- Ti2GaGe3 in Pmma, interstitial hydrogen (H_i): r²SCAN (remark: in a cell of 24 atoms) E_b of one added H atom -0.55 eV, V(host + one H atom) − V(host) 4.2 Å3
- DyAl3C3 in R3m: r2SCAN+rVV10 formation energy from the elements -0.43 eV atom⁻¹
- Sr16Ca8Ti23TeO72 in P1: r²SCAN volume per atom 11.8 Å^3/atom
- (COS)3(CO2)14 in P1: r2SCAN+rVV10 D_calc 1.71 g/cc, E_hull (compound itself excluded from the hull) 39 meV/atom, E_coh 5.70 eV atom⁻¹
- Ti16Ru15Sb in R3m: r²SCAN maximum on-site magnetic moment 1.21 μ_B, energy change from FM to the most stable non-FM ordering -16 meV per magnetic atom
- (10-10) Ag2HfO3 surface in P31m: r²SCAN surface energy γ 1.43 J/m²
- Pb2ZrO4 in P4_2/mbc: HSE calculated energy gap 3.26 eV
- Ba7YF17 in F-43m: r²SCAN magnetic moment 0.00 Bohr magnetons per atom
- γ-LiFeO2 in I41/amd: r2SCAN+U maximum on-site magnetic moment 3.96 μ_B, saturation magnetisation μ_0M_s 0.00 T, energy change from FM to the most stable non-FM ordering -176 meV per magnetic atom; vs experiment: ordered moment 4.5 μB (tetragonal, for Fe, 77 K)
- (101) Ta5C3N3 surface in C2/m: r²SCAN surface energy γ 1.51 J/m²
- LiAu3 in I4/mmm: r2SCAN with the RPA's correction RPA-corrected average energy of a set of vacancies 0.90 eV
- Hg3CrO5 in P3: r²SCAN E_hull (compound itself excluded from the hull) 63 meV/atom
- Ti2Ru5OsAl4 in P-3m1: SCAN magnetic moment 0.00 Bohr magnetons per atom
- Ag5Cd3MnAlGe2Te6Se6 in P1: r2SCAN+rVV10 volume per atom 28.5 Å^3/atom
- PdZr2AsTe2 in R-3m: r²SCAN magnetic moment 0.00 Bohr magnetons per atom
- Tl3Hf2Zr4N4 in P-6m2: r²SCAN formation energy from the elements -1.22 eV atom⁻¹
- CsTaWO6 in P4_122: r²SCAN magnetic moment 0.00 Bohr magnetons per atom
- CeUSb2 in P-3m1: r²SCAN formation energy from the elements -0.94 eV atom⁻¹
- gallium oxide (Ga2O3) in Pnma: r²SCAN volume per atom 10.5 Å^3/atom; vs experiment: Ga2O3 (C2/m): volume 10.44 Å³/atom (273 K, diffraction)
- terbium pyrogermanate (Tb2Ge2O7) in C2/m: r²SCAN (remark: 4f moments left out) magnetic moment 0.00 Bohr magnetons per atom
- (10-10) La3ZnAlSeS6 surface in P6_3, against: water: r2SCAN+rVV10 semi-local DFT ionization potential (IP) 5.56 eV, electron affinity at the semilocal level 3.07 eV
- (0001) Ti2Nb3N6 surface in P6_3/mcm: r²SCAN surface energy γ 2.23 J/m²
- MoRe2B in Cmcm, compare: mixture: RPBE against the same mixture RPBE energy relative to the mixture of competing phases -11 meV/atom
- tricopper arsenide (Cu3As) in P6_3/mmc, (0001) facet: r2SCAN+rVV10 work function Φ 4.68 eV